DFT results

Within r²SCAN, MoSiB₄ (P6/mmm, #191) (constrained to the MoAlB₄ lattice) is found to have a DOS near EF (about ±0.2 eV) of 0.479 states/eV per atom, a direction-averaged Drude plasma frequency of 6.616 eV, an ωp (basal plane) of 6.918 eV, a Drude plasma frequency for light polarized along c of 5.966 eV, a ρ0λ averaged over transport directions of 6.701 10⁻¹⁶ Ω m² and a ρ0λ within the basal plane of 6.211 10⁻¹⁶ Ω m².

Within GGA-PBEsol, A15 Cr₃Ge (ε_biax = -3% in the (001) plane) is found to have a DOS near EF (about ±0.2 eV) of 0.710 states/eV per atom, a strain energy Es of 37.74 meV atom⁻¹ and an average in-plane normal stress (+ tensile, − compressive) of -18.36 GPa.

Within rVV10, CuGaAl (P4/nmm, #129) is found to have a DOS near EF (about ±0.2 eV) of 0.316 states/eV per atom and a ΔE (vs. F-43m phase) of -3.78 meV atom⁻¹.

In₂Te (Cmcm, #63) was studied in vdW-DF-cx, where its DOS near EF (about ±0.2 eV) equals 0.411 states/eV per atom.

Within GGA-PBEsol, La₂NiSi (R3m, #160) is found to have a DOS near EF (about ±0.2 eV) of 0.647 states/eV per atom, an average vF of 2.975 10⁵ m/s, a shear modulus (VRH average) of 36.84 GPa, a Hill Young's modulus EH of 90.34 GPa, a single-crystal elastic constant C11 of 132.1 GPa and a single-crystal elastic constant C12 of 48.45 GPa.

Zn3CoN (P4/mmm) was studied in SCAN+rVV10, where its DOS near EF (about ±0.2 eV) equals 0.255 states/eV per atom, its spin polarization ratio near the Fermi energy equals -14.41 % and its largest atomic spin magnetic moment equals 0.845 μ_B.

TaMoCuPt (Pmmm, #47) (constrained to the TaMoIrPt lattice) was studied in LDA, where its DOS near EF (about ±0.2 eV) equals 0.858 states/eV per atom and its average vF equals 3.958 10⁵ m/s.

full-Heusler Co₂FeSi was studied in OFR2, where its DOS near EF (about ±0.2 eV) equals 0.757 states/eV per atom, its average vF equals 2.928 10⁵ m/s, its spin polarization ratio near the Fermi energy equals -56.92 % and its largest atomic spin magnetic moment equals 2.880 μ_B. In the lab, it shows an ordered moment of 2.6 μB (L2_1 full Heusler, for Fe, 300 K, XMCD at L2).